First-principles data

crystal  space group  measured  method  remark  calculated band gap [eV]
BaCu  #194  -  hybrid DFT (HSE06)  -  0.00
MgBe3GeN4  P3m1  -  DD-r2SCANH with spin-orbit coupling  -  3.26
Pb2TeI2  #166  -  hybrid DFT (HSE06)  -  2.00
Sr2GeI2  #11  -  hybrid DFT (HSE06)  -  0.59
LiHo2O3  #71  -  DFT (r2SCAN)  4f levels left out  0.00
Na2TaNbO4  #51  -  hybrid DFT (HSE06)  -  2.31
MnOs  #221  -  DFT (r2SCAN)  -  0.00
Ba3Sc2IrO9  P-3m1  -  hybrid DFT (HSE06)  -  1.96
KAgGaAlO4  #4  -  hybrid DFT (HSE06)  -  3.12
lanthanum metaborate  #9  -  hybrid DFT (HSE06)  -  7.23
Ba4Ca2NdAgHf8O24  Pm  -  hybrid DFT (HSE06)  4f levels left out  5.34
As2O2S  P1  -  hybrid DFT (HSE06)  -  3.42
Ba2WO5  #36  Ba2WO5 (Pnma): band gap = 3.9 eV (powder, UV-vis diffuse reflectance)  DD-RSH-CAM with spin-orbit coupling  -  6.24
HgCd2Pt3Te6Cl6  P-31m  -  hybrid DFT (HSE06)  -  0.57
Sn2GeRuS4  #36  -  DFT (r2SCAN)  -  1.71
BaThP2  #166  -  DFT (r2SCAN)  -  0.64
Y2Pt2O7  #62  -  hybrid DFT (HSE06)  -  3.03
CdBeGeO4  #62  -  hybrid DFT (HSE06)  -  3.77
Ag3AuIn2Ga2Te8  #3  -  r2SCAN+rVV10  -  0.42
ordered In0.2Al0.8As  #82  -  r2SCAN+rVV10  -  1.81
LiScSn  #216  -  hybrid DFT (HSE06)  -  1.03
InSn2Br5  I4/mcm  -  r2SCAN+rVV10  -  2.35
MgAl14O18(NO3)2(OH)6  P-1  -  hybrid DFT (HSE06)  -  2.63
Be2B2O5  #36  -  TASK  -  9.88
ErCoB4  Cmmm  -  DFT (r2SCAN)  4f levels left out  0.00
Si2BO4N  #176  -  r2SCAN+rVV10  -  5.50
Ga(SeO4)F  #15  -  hybrid DFT (HSE06)  -  5.06
ZnIn2Ga2As4Te  #1  -  G0W0 with spin-orbit coupling  -  0.94
Y2GeSe  #166  -  DFT (r2SCAN)  -  0.00
Co4Sn6Te3S3  #148  -  hybrid DFT (HSE06)  -  0.88
Sc5SiSe4  #87  -  DFT (r2SCAN)  -  0.00
TlBiO2  #8  -  hybrid DFT (HSE06)  -  1.08